When MgWMn2B4 (Pmmm) is calculated with PBEsol (remark: without LO-TO splitting), the highest zone-center phonon is 864 cm⁻¹. When Mg3Pt4Al (I4/mmm) is calculated with PBEsol, the volume is 15.0 Å³ per atom. When ScW5 (C2/m, monoclinic) is calculated with HISS, the calculated band gap is 0.00 eV. We ran optPBE-vdW on CsUF6 (R-3, rhombohedral) and found that its elastic constant C44 is 3.11 GPa, its largest spin moment on one atom is 1.070 μB, its Poisson's ratio (Hill average) is 0.300, its longitudinal speed of sound in a polycrystal is 2.290 km/s, its transverse speed of sound in a polycrystal is 1.224 km/s and its elastic Debye temperature is 151.4 K. We ran r2SCANh on ordered AlP0.2Sb0.8 (I-4, tetragonal) and found that its calculated band gap is 1.91 eV. When Sn2CdBr6 (P-31m) is calculated with LDA, the lowest optical phonon at the zone centre (negative if imaginary) is -35.49 cm⁻¹. When MoTe2 (P21/m) (+3.38% shear strain between [001] and [010]) is calculated with r2SCAN+D3(BJ), the density of states within about 0.4 eV of the Fermi level is 0.306 states/eV per atom, the energy relative to the unstrained cell is 2.276 meV/atom and the shear stress is 0.826 GPa. We ran SG4 on NaAuF4 (P4/mmm, tetragonal) and found that its volume is 19.1 Å³ per atom. In experiments on NaAuF4 (I4/mcm), the volume is 13.90 Å³/atom (diffraction).